Computed values

ordered Zn₀.₅Cd₀.₅Se (P3m1) (4 + 4 superlattice) was studied in DFT (PBEsol), where its mean atomic volume equals 25 Å3/atom. OsSrBaH₆ (F4̄3m) was studied in hybrid DFT (HSE06), where its compression modulus equals 49 GPa. Within HSE06+D3(BJ), 3R-NbS2 (R3m) (+3% shear strain between [11-20] and [0001]) (remark: without LO-TO splitting) is found to have a highest-frequency Γ mode without LO–TO splitting of 412 cm^-1. Experiment gives unstrained NbS2 (3-layer polytype, R3m) a highest zone-centre phonon of 450 cm⁻¹ (Raman spectroscopy). RuSi (Pnma) was studied in DFT (PBEsol), where its mass per unit volume equals 8.070 g/cm3, its average nearest-neighbor distance equals 2.436 Å, its cell parameter a equals 5.739 Å, its unit-cell edge length b equals 2.933 Å, its unit cell dimension c equals 6.315 Å and its average Ru-site bond length (10 nearest neighbors) equals 2.632 Å. In experiments on RuSi (cubic), the density is 8.246 g/cm³. HgKRbP (P6₃mc) was studied in hybrid DFT (HSE06) (remark: without LO-TO splitting), where its highest-frequency Γ mode without LO–TO splitting equals 142 cm^-1. V₂Te (P4/nmm) was studied in RPA@r2SCAN, where its formation energy from the elements equals -0.2 eV per atom. Within DFT (PBEsol), PdRb₂O₂ (Cmc2₁) (remark: doubtful) is found to have an average high-frequency dielectric constant of 4.585 and a static refractive index n(0) averaged over directions of 2.141. Within DFT (r2SCAN), InMnV (I4mm) is found to have a lowest optical phonon frequency at Γ (imaginary shown as negative) of 157.0 cm^-1. AlGa₅NP₅ (Cm) was studied in DFT (r2SCAN), where its mean atomic volume equals 19 Å3/atom. ZnCu₂Sr₂ (Immm) was studied in rSCAN, where its DOS within ~0.2 eV of E_F equals 0.479 states/eV per atom. Within DFT (PBEsol), Rb2AsCl5 (I4mm) is found to have a G_VRH of 6.86 GPa, a modulus of elasticity (Hill average) of 17.26 GPa, a C11 of 20.36 GPa, a C12 of 6.35 GPa and a C13 of 8.45 GPa. Within PBEsol+SOC, Sc₃Gd₃TeO₁₂ (R3) is found to have a conduction-band effective mass of 1.37 m_e.